## cubic perovskite CaZrO$_{3}$, initialized in Pm-3m symmetry
MACE-MPA-0+D3(BJ) (machine-learned potential) results
E$_{f}$: -3.29 eV atom⁻¹
experimental value: CaZrO3 (Pnma): formation enthalpy -1776 kJ/mol, or -3.682 eV/atom (powder, 298.15 K, hydrofluoric acid solution calorimetry)

## Al$_{2}$SeS in Pmn2$_{1}$, #31
PBE results
E$_{f}$: -0.73 eV atom⁻¹

## Co$_{4}$SnGe in P-6m2, #187
MACE-MPA-0 (machine-learned potential) results
E$_{f}$: 0.05 eV atom⁻¹

## Sc$_{7}$GaN$_{8}$ in P-6m2, #187
PBE results
remark: doubtful: it includes the strain energy of another functional's geometry
E$_{f}$: -1.61 eV atom⁻¹

## TaPt$_{7}$Si$_{8}$ in Pm, #6
SCAN results
remark: doubtful: it includes the strain energy of another functional's geometry
E$_{f}$: -0.74 eV atom⁻¹

## K$_{2}$TaNbS$_{6}$ in P4/mmm, #123
PBE results
remark: doubtful: it includes the strain energy of another functional's geometry
E$_{f}$: -0.98 eV atom⁻¹

## CoSi$_{2}$ in I4/mmm, #139
LDA results
remark: doubtful: it includes the strain energy of another functional's geometry
E$_{f}$: -0.20 eV atom⁻¹
experimental value: CoSi2 (Fm-3m): formation enthalpy -98.7 kJ/mol (powder, 298 K, Knudsen effusion mass spectrometry)

## Si2SeCTe5 in P3m1
optB88-vdW results
E$_{f}$: 0.54 eV atom⁻¹

## Pd$_{3}$Au$_{3}$Sn$_{2}$ in R-3m, #166
PBEsol results
remark: doubtful: it includes the strain energy of another functional's geometry
E$_{f}$: -0.24 eV atom⁻¹

## orthorhombic InS in Pnnm, started as Pnnm
PBEsol results
E$_{f}$: -0.55 eV atom⁻¹
experimental value: formation enthalpy -138.1 kJ/mol (298.15 K)

## skutterudite PrFe$_{4}$As$_{12}$
PBE results
E$_{f}$: -0.38 eV atom⁻¹

## MnPt$_{2}$Al in Fm-3m, #225
PET-OMat-S (machine-learned potential) results
E$_{f}$: -0.70 eV atom⁻¹